1. MnCd₂I₅Cl (space group Cm, monoclinic): HSE06 maximum site-projected spin moment 4.548 Bohr magnetons
2. FeRbF₆ (space group R3̄m, rhombohedral): r2SCAN+SOC maximum site-projected spin moment 2.478 Bohr magnetons, maximum magnitude of the site-projected orbital moment 0.002 Bohr magnetons
3. CoZnP₂O₇ (space group P1, triclinic): r²SCAN maximum site-projected spin moment 2.633 Bohr magnetons
4. SnCr₂CoO₆ (space group R3, rhombohedral): r2SCAN+rVV10 maximum site-projected spin moment 2.588 Bohr magnetons
5. Pb2MnTeO6 (space group Fm-3m), on the lattice of Ba2MnTeO6: PBEsol maximum site-projected spin moment 4.113 Bohr magnetons
6. FeK₂GeTe₄ (space group I4̄2m, tetragonal), uniaxial strain ∥ [001]: +0.5%: HSE06 maximum site-projected spin moment 3.587 Bohr magnetons, E_strained − E_unstrained -0.437 meV atom⁻¹, uniaxial stress (tension positive) 0.409 GPa
7. ZrNiF₆ (space group Fm3̄m, cubic), biaxial ε_∥ = -0.75%, (001) plane: r²SCAN maximum site-projected spin moment 1.779 Bohr magnetons, E_strained − E_unstrained 1.419 meV atom⁻¹, average in-plane stress (σ_xx + σ_yy)/2 (tensile > 0) -1.938 GPa
8. GaMnP₂O₈ (space group C2, monoclinic), cell parameters taken from AlGaP₂O₈: PBEsol maximum site-projected spin moment 3.231 Bohr magnetons
9. VMg₄O₅ (space group I4/m, tetragonal): WC (remark: not the ground state) maximum site-projected spin moment 2.123 Bohr magnetons
10. TlMoOCl₄ (space group C2, monoclinic), biaxial ε_∥ = +0.75%, (100) plane: vdW-DF-C09 maximum site-projected spin moment 0.724 Bohr magnetons, E_strained − E_unstrained 0.474 meV atom⁻¹, average in-plane stress (σ_xx + σ_yy)/2 (tensile > 0) 0.412 GPa
11. NiCN₂ (space group P6̄m2, hexagonal), external pressure of 8 GPa: BEEF-vdW maximum site-projected spin moment 1.262 Bohr magnetons
12. MnLiCsTe₂ (space group I4̄m2, tetragonal), biaxial ε_∥ = -1.6%, (001) plane: PBEsol+U (remark: not the ground state) maximum site-projected spin moment 4.526 Bohr magnetons
13. Cr₂Se₃ (space group R3̄c, rhombohedral): HSE06 maximum site-projected spin moment 3.181 Bohr magnetons [measured: Cr2Se3 (R-3): ordered moment = 2.6 μB (for Cr, 6.5 K, quoted from the magnetic structure study of Adachi et al.)]
14. MnS₂ (space group R3̄m, rhombohedral), under biaxial strain of +3.6% in the (0001) plane, other dimensions fixed: HSE06 maximum site-projected spin moment 3.547 Bohr magnetons [measured: unstrained MnS2 (pyrite, Pa-3): ordered moment = 5 μB (for Mn)]
15. FeTlB₂O₆ (space group R3̄, rhombohedral), cell parameters taken from InFeB₂O₆: mTASK maximum site-projected spin moment 4.355 Bohr magnetons
16. InCdCrF₆ (space group P312, trigonal): LDA (remark: doubtful: it relaxed to a cell whose proportions differ from the given one's by over 8%) maximum site-projected spin moment 2.949 Bohr magnetons